Simulation summary

[PBEsol] Tl2SnF6 (#164): atomic volume = 17 Å^3/atom
[PET-MAD-S 1.6 (machine-learned potential)] Ag3Cu3Bi2 (Pmm2), +1.5% biaxial strain in the (001) plane: atomic volume = 19 Å^3/atom
[PBEsol] Si2GeO6 (#21), +0.75% biaxial strain in the (001) plane: atomic volume = 15 Å^3/atom
[r2SCAN] ZrTi7N4 (Amm2), -3% uniaxial strain along [001]: atomic volume = 13 Å^3/atom
[MACE-MPA-0 (machine-learned potential)] GeNi3Si4 (#146): atomic volume = 13 Å^3/atom
[PBE] CdHfSb2 (#156): atomic volume = 30 Å^3/atom
[PBEsol] ordered Ga0.5Al0.5P (#160): atomic volume = 20 Å^3/atom
[r2SCAN] AlTaO4 (I-4m2), -3% biaxial strain in the (001) plane: atomic volume = 11 Å^3/atom [experiment: unstrained AlTaO4 (C2/m): volume = 11.73 Å³/atom (diffraction)]
[PET-OMAD-S (machine-learned potential)] lonsdaleite germanium, +2% uniaxial strain along [11-20]: atomic volume = 23 Å^3/atom [experiment: unstrained Ge (Fd-3m): volume = 22.64 Å³/atom (298 K, diffraction)]
[PBE] ordered Sc0.5In0.5N (#8), -1.5% uniaxial strain along [010]: atomic volume = 12 Å^3/atom
[PBE] In4Al2N3Sb3 (#8): atomic volume = 23 Å^3/atom
[r2SCAN] TaNSe (#14): atomic volume = 15 Å^3/atom